Computed values

1. trigonal lutetium yttrium oxide (LuYO$_{3}$) (space group P3m1): SevenNet-l3i5 (machine-learned potential) volume per atom 13 Å³/atom
2. rhombohedral HfZrCSe (space group R3m): SevenNet-0 (machine-learned potential) E$_{f}$ -1.2 eV/atom
3. rhombohedral ordered Ga$_{0.5}$Al$_{1.5}$O$_{3}$ (space group R32): DFT-r2SCAN (remark: doubtful: it includes the strain energy of another functional's geometry) energy per atom referenced to the R3 atomic arrangement 1.351 meV/atom
4. monoclinic ordered Hf$_{0.5}$Zr$_{0.5}$TiMoN$_{3}$ (space group Pm): DFT-r2SCAN calculated energy band gap 0.0 eV
5. trigonal Cd$_{2}$ZnSeTe$_{2}$ (space group P3m1): MS2 hole effective mass m$_{h}$* harmonically averaged over directions 0.229 m0
6. orthorhombic InOBr (space group Pmmn): vdW-DF-cx (remark: without LO-TO splitting) maximum zone-center phonon frequency (no LO-TO splitting) 601 cm⁻¹
7. hexagonal Mn$_{2}$SbCl (space group P$\bar{6}$m2): DFT-PBE volume per atom 22 Å³/atom
8. tetragonal manganese cobalt gallium silicide (Mn$_{3}$Co$_{6}$Ga$_{2}$Si) (space group I4/mmm), -0.5% (001) biaxial strain: DFT-PBEsol ε$_{⊥}$ (normal to the (001) plane) 0.641 %
9. NbSnPtS6 (space group Cm): PBE+D3(BJ) volume per atom 20 Å³/atom
10. rhombohedral ordered AgBr$_{0.5}$I$_{0.5}$ (space group R3m): DFT-PBEsol E$_{f}$ -0.4 eV/atom
11. monoclinic molybdenum rhenium sulfide (MoReS$_{4}$) (space group Cm), +0.5% (100) biaxial strain: optB88-vdW electronic DOS in a window of about ±0.2 eV centered on the Fermi energy 0.462 states/eV per atom
12. W2CoNi (space group Pmmm): DFT-PBE volume per atom 13 Å³/atom
13. tetragonal In$_{6}$BP$_{5}$As$_{2}$ (space group I4mm): DFT-PBEsol E$_{f}$ 0.1 eV/atom
14. triclinic potassium lead oxide (K$_{4}$PbO$_{4}$) (space group P$\bar{1}$), under 1 GPa pressure: DFT-PBEsol volume per atom 20 Å³/atom [observed: K4PbO4 (P-1) at ambient pressure: volume = 20.79 Å³/atom (diffraction)]
15. orthorhombic lanthanum tantalum oxide (LaTaO$_{4}$) (space group Pmn2$_{1}$): DFT-PBEsol volume per atom 24 Å³/atom [observed: LaTaO4 (Cmc21): volume = 13.70 Å³/atom (diffraction)]
16. rhombohedral ordered In$_{0.5}$GaAl$_{0.5}$O$_{3}$ (space group R3), +1% (0001) biaxial strain: PW91 (remark: doubtful) hole effective mass m$_{h}$* harmonically averaged over directions 1.862 m0
17. trigonal Ge$_{5}$Si$_{2}$C (space group P3m1), -0.5% (0001) biaxial strain: DFT (LDA) volume per atom 19 Å³/atom
18. tetragonal strontium titanium bismuth oxide (Sr$_{2}$TiBiO$_{6}$) (space group P4/mmm): optB88-vdW E$_{f}$ -2.7 eV/atom
19. tetragonal barium titanium tin oxide (Ba$_{2}$TiSnO$_{6}$) (space group P4/mmm), +3% (001) biaxial strain: rigid-ion Morse (force field) volume per atom 14 Å³/atom
20. cubic RuCoAl$_{2}$ intermetallic (space group Fm$\bar{3}$m): PET-OMat-S (machine-learned potential) (remark: without LO-TO splitting) maximum zone-center phonon frequency (no LO-TO splitting) 340 cm⁻¹
21. tetragonal In$_{3}$P$_{2}$As (space group I$\bar{4}$m2), -1.6% (100) biaxial strain: DFT-PBEsol strain energy 5.137 meV/atom, mean in-plane stress σ$_{∥}$ (positive = tensile) -1.971 GPa
22. monoclinic GeSi$_{2}$O$_{6}$ (space group C2): PBEsol0 calculated smallest direct gap 7.375 eV
23. hexagonal niobium carbide (NbC) (space group P$\bar{6}$m2), same cell size and shape as NbN: DFT-PBE electronic DOS in a window of about ±0.2 eV centered on the Fermi energy 0.739 states/eV per atom, Fermi velocity averaged over the Fermi surface 4.014 10⁵ m/s
24. orthorhombic ordered In$_{0.75}$Ga$_{0.25}$P (space group Pmm2), +1.5% (001) biaxial strain: HSE06@PBE calculated smallest direct gap 1.401 eV [observed: In0.75Ga0.25P (P63mc): band gap = 1.6 eV (nanostructure, 10 K, photoluminescence assigned to band-to-band emission)]
25. SnS2, sheet: DFT (LDA) calculated energy band gap 1.5 eV
26. cubic ZrNi$_{3}$ intermetallic (space group Pm$\bar{3}$m): SevenNet-l3i5 (machine-learned potential) volume per atom 13 Å³/atom [observed: ZrNi3 (P63/mmc): volume = 13.27 Å³/atom (diffraction)]
27. cubic GeZrO$_{3}$ (space group Pm$\bar{3}$m): DFT-PBEsol E$_{f}$ -2.1 eV/atom
28. cubic lithium barium gallium telluride (Li$_{3}$BaGaTe$_{4}$) (space group P$\bar{4}$3m), same cell size and shape as Li$_{3}$SrGaTe$_{4}$: DFT-PBEsol frequency of the lowest Γ-point optical mode (negative values denote imaginary frequencies) 37.49 cm⁻¹
29. trigonal ordered InAs$_{0.5}$Sb$_{0.5}$ (space group P3m1), +1% (0001) biaxial strain: DFT-PBE ε$_{⊥}$ (normal to the (0001) plane) -0.509 %
30. hexagonal ordered Mg$_{0.5}$Zn$_{0.5}$O (space group P$\bar{6}$m2), [0001] axis strained uniaxially by +0.8%: PBEsol+D3(BJ) calculated smallest direct gap 1.968 eV [observed: Mg0.5Zn0.5O (alloy, P63mc): band gap = 4.5 eV (film)]
31. Rb2Cs2PBr (space group R-3m): DFT-PBE E$_{f}$ -0.7 eV/atom
32. indium arsenide (InAs), +2.4% (111) biaxial strain: GFN1-xTB (tight binding) (remark: without LO-TO splitting) maximum zone-center phonon frequency (no LO-TO splitting) 222 cm⁻¹ [observed: unstrained InAs (zinc blende, F-43m): highest zone-centre phonon = 217.3 cm⁻¹ (300 K, Raman)]